SrAl<sub>3</sub>(151) (Cmcm) was studied in r2SCAN, where its surface formation energy equals 0.91 J m-2.
Ruddlesden-Popper Sr2TiO4 (I4/mmm) was studied in HSE06, where its net spin moment equals 0.00 μB per atom.
Within r2SCAN, Co<sub>3</sub>WN<sub>4</sub>(210) (Pmn2<sub>1</sub>) is found to have a surface formation energy of 1.45 J m-2.
Ba2MgTe3 (Pnma) was studied in HSE06, where its mean atomic volume equals 37.6 Å^3/atom.
Ti<sub>3</sub>V<sub>2</sub>Ru<sub>2</sub> (R-3m) was studied in r2SCAN, where its net spin moment equals 0.00 μB per atom.
SrCaNCl (P21/m) was studied in r2SCAN+rVV10, where its shear modulus equals 37 GPa and its modulus of elasticity equals 93 GPa.
S<sub>4</sub>O<sub>11</sub> (P2<sub>1</sub>) was studied in r2SCAN, where its mean atomic volume equals 15.5 Å^3/atom.
Al2BiAcO6 (Imm2, orthorhombic) was studied in HSE06, where its mean atomic volume equals 11.3 Å^3/atom.
Within HSE06, K<sub>2</sub>SiP<sub>2</sub> (Ibam) is found to have an E<sub>form</sub> of -0.55 eV atom⁻¹.
ZrAs (Fm-3m) was studied in r2SCAN, where its mean atomic volume equals 20.3 Å^3/atom. In experiments on ZrAs (P63/mmc), the volume is 20.16 Å³/atom (diffraction).
ZrTa<sub>2</sub>SnC<sub>2</sub> (R-3m) was studied in r2SCAN, where its mean atomic volume equals 15.3 Å^3/atom.
LiSi<sub>6</sub>N<sub>4</sub> (Cc) was studied in r2SCANh, where its calculated band gap equals 1.38 eV.
Co<sub>8</sub>Ge<sub>13</sub>Te<sub>11</sub> (P1) was studied in r2SCAN, where its net spin moment equals 0.00 μB per atom.
Ca<sub>3</sub>Al<sub>2</sub>O<sub>6</sub> (I4/mmm) was studied in HSE06, where its calculated smallest direct gap equals 4.40 eV.
Within r2SCAN, V<sub>4</sub>CoNi<sub>3</sub>Cu<sub>4</sub> (P2/m) is found to have a net spin moment of 0.00 μB per atom.
CdZn<sub>2</sub>F<sub>6</sub> (Pnma) was studied in HSE06, where its calculated smallest direct gap equals 5.56 eV and its calculated fundamental gap including spin–orbit effects equals 5.54 eV.